Computed values

According to SOGGA, MgPt4Zn3 (I4/mmm, No. 139) has a calculated band gap of 0.0 eV. According to rev-vdW-DF2, TiSeHBr (R3m, No. 160) has a volume of 17 Å³/atom. According to DFT-r2SCAN, CaInCl3 (R3m, No. 160) has an elastic constant C33 of 28.59 GPa, an elastic constant C44 of 15.25 GPa, a Poisson's ratio (Hill average) of 0.294, a longitudinal speed of sound in a polycrystal of 3.658 km/s, a transverse speed of sound in a polycrystal of 1.975 km/s and an elastic Debye temperature of 207.5 K. According to rev-vdW-DF2, ZrSnSSe3 (Cm, No. 8) (+0.8% equibiaxial strain in (100)) has a density of states within about 0.2 eV of the Fermi level of 0.285 states/eV per atom, an energy relative to the unstrained cell of 1.063 meV/atom and a mean in-plane stress, positive in tension of 0.754 GPa. At the BEEF-vdW level, theta-Al2O3 (+3.6% [100] uniaxial strain) shows a hole mass (harmonic mean over directions) of 4.558 m_e, an energy relative to the unstrained cell of 7.159 meV/atom and a uniaxial stress, positive in tension of 6.781 GPa. According to DFT-PBEsol, Ni9ZnSi2 (P4/mmm, No. 123) has a volume of 11 Å³/atom. In experiments on unstrained VPd2 (Immm), the volume is 14.18 Å³/atom (diffraction). According to DFT-PBEsol, VPd2 (Immm, No. 71) (+1% equibiaxial strain in (010)) has a volume of 14 Å³/atom. At the PET-OMat-S (machine-learned potential) level, Zr2Co3NiSi4 (P-4m2, No. 115) shows an elastic constant C44 of 97.49 GPa, a Poisson's ratio (Hill average) of 0.277, a longitudinal speed of sound in a polycrystal of 6.680 km/s, a transverse speed of sound in a polycrystal of 3.708 km/s and an elastic Debye temperature of 514.9 K. According to PET-MAD-S 1.6 (machine-learned potential), PtCo3Al4 (P4/mmm, No. 123) (+1.5% [110] uniaxial strain) has a volume of 12 Å³/atom. According to DFT-r2SCAN, Ta2Cr3Ru (R-3m, No. 166) has a lattice constant a of 4.832 Å, a lattice constant c of 12.49 Å, a density of 12.21 g/cm³ and a mean distance to the nearest neighbour of 2.573 Å. According to DFT-PBEsol, a 2D form of GeSb2Te4 (remark: doubtful) has an ionization energy of 5.0 eV. According to DFT-PBEsol, Co2PtNi (Amm2, No. 38) (-4.5% equibiaxial strain in (100)) has a volume of 11 Å³/atom. At the DFT-PBEsol level, CsRbAg6Te4 (C2/m, No. 12) (+0.8% [001] uniaxial strain) shows an energy relative to the unstrained cell of 0.095 meV/atom and a uniaxial stress, positive in tension of 0.109 GPa. According to DFT-PBEsol, Ga3B5N6Sb2 (Pm, No. 6) (remark: doubtful: the cells may differ in a second way, such as a distortion that only some of them made, so their differences needn't come from the stated change) has a longest distance from B to its first shell of neighbours of 1.565 Å. According to GFN1-xTB (tight binding), Si5Ge4Sn (Imm2, No. 44) (P = 6 GPa) has a calculated band gap of 0.0 eV. According to DFT (LDA), V3Cu (Pm-3m, No. 221) (at the lattice parameters of V3Au) has a density of states within about 0.2 eV of the Fermi level of 1.777 states/eV per atom and a mean Fermi velocity of 2.148 10⁵ m/s. At the DFT-r2SCAN level, TiInF6 (R-3, No. 148) (remark: without LO-TO splitting) shows a top optical phonon of 598 cm-1. According to PET-OMat-S+D3(BJ) (machine-learned potential), KNa2VSe4 (I-42m, No. 121) has an elastic constant C11 of 44.89 GPa, an elastic constant C12 of 19.08 GPa, an elastic constant C13 of 12.98 GPa, an elastic constant C33 of 24.71 GPa and an elastic constant C44 of 1.99 GPa. According to DFT-PBEsol, V12SnAs3 (Fm-3, No. 202) has an energy of formation of -0.4 eV/atom. According to DFT-PBEsol, Ca3SbBrCl2 (P4/mmm, No. 123) has an elastic Debye temperature of 282.3 K. At the DFT-PBEsol level, Co2Se3 (P21/m, No. 11) (+0.5% [001] uniaxial strain) shows a density of states within about 0.2 eV of the Fermi level of 0.686 states/eV per atom, an energy relative to the unstrained cell of 0.106 meV/atom and a uniaxial stress, positive in tension of 0.426 GPa. At the DFT-PBEsol level, CdZn5SSe5 (P3m1, No. 156) (-1.6% [11-20] uniaxial strain) shows a volume of 23 Å³/atom. At the PBEsol+DMFT level, Na3VTe4 (R3m, No. 160) shows a largest lasting moment of a d shell in the paramagnet of 0.105 μB and a largest instantaneous moment of a d shell of 1.840 μB. According to PBEsol+D3, Mg2Lu2O5 (P63/mmc, No. 194) has a mean electron mass of 0.37 m_e.